Computed values

According to PBE+D3(BJ), AlBN2 (P-3m1) (remark: doubtful) has a lattice parameter c of 13.74 Å.
At the GGA-PBEsol level, hcp cadmium metal (P6_3/mmc) (uniaxially strained by +2.25% along [11-20]) shows a lattice parameter c of 5.256 Å, a density of 8.903 g/cm³, an average nearest-neighbor distance of 3.014 Å, a smallest first-neighbour distance of cadmium of 3.014 Å, a maximum first-shell bond length around cadmium of 3.176 Å and a mean ε_trans of -0.652 %. In the lab, unstrained Cd (hcp, P63/mmc) shows a = 2.98, c = 5.63 Å (298 K). In the lab, unstrained Cd (hexagonal, P63/mmc) shows a density of 8.6 g/cm³.
According to GGA-PBEsol, SnBi2ZnO6 (R3) (uniaxially strained by +1% along [11-20]) has a lattice parameter c of 14.19 Å, a density of 8.644 g/cm³, an average nearest-neighbor distance of 2.090 Å, a smallest first-neighbour distance of oxygen of 2.029 Å, a maximum first-shell bond length around oxygen of 2.510 Å and a mean ε_trans of -0.394 %.
According to GGA-PBE, CdMgSSe (P3m1) (-2.4% isotropic strain within the (10-10) plane) has a lattice parameter c of 6.700 Å, a density of 3.998 g/cm³, an average nearest-neighbor distance of 2.530 Å, a smallest first-neighbour distance of cadmium of 2.544 Å, a maximum first-shell bond length around cadmium of 2.623 Å and a strain perpendicular to the (10-10) plane of 2.482 %.
At the GGA-PBEsol level, AlCdTi4C2 (P-6m2) (+1.6% isotropic strain within the (10-10) plane) shows a lattice parameter c of 14.22 Å, a density of 5.098 g/cm³, an average nearest-neighbor distance of 2.308 Å, a maximum first-shell bond length around cadmium of 3.099 Å and a strain perpendicular to the (10-10) plane of -0.719 %.
At the DFT-LDA level, HfZr4CN4 (R-3m) (+1% biaxial strain in the (11-20) plane) shows a lattice parameter c of 39.74 Å, a density of 8.549 g/cm³, an average nearest-neighbor distance of 2.261 Å, a smallest first-neighbour distance of zirconium of 2.262 Å, a maximum first-shell bond length around zirconium of 2.328 Å and a strain perpendicular to the (11-20) plane of -0.660 %.
According to PBE+D3(BJ), CuGaO2 (P4mm) (remark: doubtful) has a lattice parameter c of 3.183 Å.
According to GGA-PBE, high quartz (silicon dioxide) (+1.6% isotropic strain within the (10-10) plane) has a lattice parameter c of 5.677 Å, a density of 2.335 g/cm³, an average nearest-neighbor distance of 1.629 Å, a smallest first-neighbour distance of silicon of 1.627 Å, a maximum first-shell bond length around silicon of 1.634 Å and a strain perpendicular to the (10-10) plane of -1.631 %. Measurements on unstrained SiO2 (high quartz (hexagonal), P6222) find a = 5.01, c = 5.47 Å (high-temperature form). Measurements on unstrained SiO2 (β-quartz, P6222) find a density of 2.533 g/cm³.
According to GGA-PBEsol, VGaCGe (P3m1) has a lattice parameter c of 13.87 Å, a density of 5.486 g/cm³, an average nearest-neighbor distance of 2.108 Å and a smallest first-neighbour distance of carbon of 1.756 Å.
According to GGA-PBE, CoSbO4 (I-4m2) (+1.6% isotropic strain within the (100) plane) has a lattice parameter c of 9.489 Å, a density of 5.525 g/cm³, an average nearest-neighbor distance of 1.948 Å, a smallest first-neighbour distance of cobalt of 1.905 Å, a maximum first-shell bond length around cobalt of 2.023 Å and a strain perpendicular to the (100) plane of -0.697 %.
According to r²SCAN, Co3Pt2Si10 (I4/mmm) (-0.5% biaxial strain in the (100) plane) has a lattice parameter c of 28.55 Å, a density of 6.875 g/cm³, an average nearest-neighbor distance of 2.318 Å, a smallest first-neighbour distance of cobalt of 2.279 Å, a maximum first-shell bond length around cobalt of 2.324 Å and a strain perpendicular to the (100) plane of 0.443 %.
At the GGA-PBEsol level, Nb2SnPbO6 (P4/mmm) (+2.4% isotropic strain within the (100) plane) shows a lattice parameter c of 8.243 Å, a density of 7.464 g/cm³, an average nearest-neighbor distance of 2.192 Å, a smallest first-neighbour distance of tin of 2.859 Å, a maximum first-shell bond length around tin of 2.916 Å and a strain perpendicular to the (100) plane of -1.437 %.
According to GGA-PBEsol, hcp Tm (P63/mmc) (-1% uniaxial strain along [11-20]) has a lattice parameter c of 5.771 Å, a density of 9.076 g/cm³, an average nearest-neighbor distance of 3.485 Å, a smallest first-neighbour distance of thulium of 3.485 Å, a maximum first-shell bond length around thulium of 3.537 Å and a mean ε_trans of 0.520 %. In the lab, unstrained Tm (P63/mmc) shows a density of 9.32 g/cm³. In the lab, unstrained Tm (hcp, P63/mmc) shows a = 3.54, c = 5.55 Å (298 K).
At the GGA-PBE level, Sn2PbCaO6 (Pmm2) (remark: doubtful) shows a lattice parameter c of 4.175 Å.
At the GGA-PBE level, Mg2BaP2 (P-3m1) (-1.2% isotropic strain within the (10-10) plane) shows a lattice parameter c of 7.528 Å, a density of 3.297 g/cm³, an average nearest-neighbor distance of 2.746 Å, a smallest first-neighbour distance of phosphorus of 2.616 Å, a maximum first-shell bond length around phosphorus of 2.651 Å and a strain perpendicular to the (10-10) plane of 0.699 %. Experimentally, unstrained Mg2BaP2 (P-3m1) has c = 7.58 Å (powder, Guinier X-ray diffraction).
At the GGA-PBEsol level, zirconium oxide (P4_2/nmc) (uniaxially strained by -1.6% along [100]) shows a lattice parameter c of 5.184 Å, a density of 6.176 g/cm³, an average nearest-neighbor distance of 2.070 Å, a smallest first-neighbour distance of zirconium of 2.062 Å, a maximum first-shell bond length around zirconium of 2.086 Å and a mean ε_trans of 0.556 %. In experiments on unstrained ZrO2 (tetragonal, P42/nmc), a = 3.598, c = 5.152 Å and the density is 6.1 g/cm³ (theoretical density).
At the GGA-PBE level, quartz-type germanium oxide (-1% isotropic strain within the (10-10) plane) shows a lattice parameter c of 5.708 Å, a density of 4.081 g/cm³, an average nearest-neighbor distance of 1.764 Å, a smallest first-neighbour distance of germanium of 1.764 Å, a maximum first-shell bond length around germanium of 1.770 Å and a strain perpendicular to the (10-10) plane of 0.785 %. As measured, unstrained GeO2 (alpha-quartz type, P3221) has a = 4.987, c = 5.652 Å (300 K, diffraction). As measured, unstrained GeO2 (hexagonal, P3121) has a density of 4.25 g/cm³ (298 K).
At the PBE+D3(BJ) level, In2BiF (P4/nmm) (-1.6% biaxial strain in the (001) plane) (remark: doubtful) shows a lattice parameter c of 12.38 Å and a strain perpendicular to the (001) plane of 0.758 %.
At the GGA-PBEsol level, YScAlN3 (P3m1) (-2.4% biaxial strain in the (10-10) plane) shows a lattice parameter c of 7.516 Å, a density of 5.154 g/cm³, an average nearest-neighbor distance of 2.161 Å, a smallest first-neighbour distance of aluminum of 2.083 Å, a maximum first-shell bond length around aluminum of 2.230 Å and a strain perpendicular to the (10-10) plane of 1.782 %.
At the GGA-PBEsol level, Pb3Ti2SnO9 (P4mm) (remark: doubtful) shows a lattice parameter c of 12.68 Å.
At the GGA-PBE level, Zr3GeO8 (I-42m) (uniaxially strained by -1% along [100]) shows a lattice parameter c of 10.58 Å, a density of 5.896 g/cm³, an average nearest-neighbor distance of 1.958 Å, a smallest first-neighbour distance of zirconium of 2.046 Å and a maximum first-shell bond length around zirconium of 2.224 Å. In experiments on unstrained Zr3GeO8 (I-42m), a = 5.005, c = 10.55 Å (neutron diffraction).
At the DFT-LDA level, SiCO4 (Cmmm) (at 15 GPa) (remark: doubtful) shows a lattice parameter c of 2.460 Å, an average nearest-neighbor distance of 1.634 Å, a smallest first-neighbour distance of oxygen of 1.601 Å and a maximum first-shell bond length around oxygen of 1.670 Å.
At the GGA-PBEsol level, Co3RuSi4 (R3) (+3% isotropic strain within the (10-10) plane) shows a lattice parameter c of 8.031 Å, a density of 6.953 g/cm³, an average nearest-neighbor distance of 2.316 Å, a smallest first-neighbour distance of ruthenium of 2.350 Å, a maximum first-shell bond length around ruthenium of 2.869 Å and a strain perpendicular to the (10-10) plane of -2.265 %.
At the rev-vdW-DF2 level, bromine trifluoride (Cmc2_1) shows a lattice parameter c of 6.089 Å, a density of 3.493 g/cm³ and an average nearest-neighbor distance of 1.885 Å. In the lab, BrF3 (Cmc21) shows a = 5.315, b = 7.305, c = 6.624 Å (diffraction, on the paper's own axes).
According to GGA-PBEsol, Mg3Sb2 (P-3m1) (-2% biaxial strain in the (10-10) plane) has a lattice parameter c of 7.041 Å, a density of 4.158 g/cm³, an average nearest-neighbor distance of 2.855 Å, a smallest first-neighbour distance of antimony of 2.813 Å, a maximum first-shell bond length around antimony of 3.134 Å and a strain perpendicular to the (10-10) plane of 1.924 %. Experiment gives unstrained Mg3Sb2 (P-3m1) a density of 4.088 g/cm³ (298 K). Experiment gives unstrained Mg3Sb2 (hexagonal, P-3m1) a = 4.582, c = 7.244 Å.
At the GGA-PBE level, RuAl2 (I4/mmm) (-1% uniaxial strain along [100]) shows a lattice parameter c of 8.500 Å, a density of 6.132 g/cm³, an average nearest-neighbor distance of 2.603 Å, a smallest first-neighbour distance of ruthenium of 2.603 Å, a maximum first-shell bond length around ruthenium of 3.163 Å and a mean ε_trans of 0.285 %. Experimentally, unstrained RuAl2 (Fddd) has a density of 6.206 g/cm³ (X-ray).
According to PBE+D3(BJ), AlBAs2 (P-3m1) (remark: doubtful) has a lattice parameter c of 13.87 Å.
According to GGA-PBEsol, YbC6 (P6_3/mmc) (-2.25% isotropic strain within the (0001) plane) (remark: doubtful) has a lattice parameter c of 8.901 Å, a density of 5.912 g/cm³, a smallest first-neighbour distance of ytterbium of 2.634 Å, a maximum first-shell bond length around ytterbium of 2.634 Å and a strain perpendicular to the (0001) plane of 2.055 %. Measurements on unstrained YbC6 (P63/mmc) find a = 4.32, c = 9.207 Å (powder X-ray diffraction).
At the GGA-PBEsol level, silver monoxide (I4_1/a) (-1.5% isotropic strain within the (100) plane) shows a lattice parameter c of 9.095 Å, a density of 7.888 g/cm³, an average nearest-neighbor distance of 2.046 Å, a smallest first-neighbour distance of oxygen of 2.026 Å, a maximum first-shell bond length around oxygen of 2.106 Å and a strain perpendicular to the (100) plane of 2.110 %. In the lab, unstrained AgO (I41/a) shows a = 6.833, c = 9.122 Å (diffraction). In the lab, unstrained AgO (P21/c) shows a density of 7.4 g/cm³ (pycnometer).
According to PBE+D3(BJ), Bi3SbTe6 (R3m) (+0.5% biaxial strain in the (001) plane) has a lattice parameter c of 60.04 Å, a density of 7.570 g/cm³, an average nearest-neighbor distance of 3.088 Å, a smallest first-neighbour distance of antimony of 3.024 Å, a maximum first-shell bond length around antimony of 3.168 Å and a strain perpendicular to the (001) plane of -0.522 %.
At the GGA-PBEsol level, Ga5As4Sb (R3m) (uniaxially strained by -1.2% along [0001]) shows a lattice parameter c of 49.28 Å, a density of 5.402 g/cm³, an average nearest-neighbor distance of 2.453 Å, a smallest first-neighbour distance of antimony of 2.556 Å, a maximum first-shell bond length around antimony of 2.622 Å and a mean ε_trans of 0.242 %.
At the GGA-PBEsol level, ZnSr2N2 (I4/mmm) (+1% isotropic strain within the (100) plane) shows a lattice parameter c of 12.84 Å, a density of 4.725 g/cm³, an average nearest-neighbor distance of 2.118 Å, a smallest first-neighbour distance of zinc of 1.832 Å, a maximum first-shell bond length around zinc of 1.832 Å and a strain perpendicular to the (100) plane of -0.559 %. Experimentally, unstrained ZnSr2N2 (I4/mmm) has a = 3.857, c = 12.935 Å (diffraction).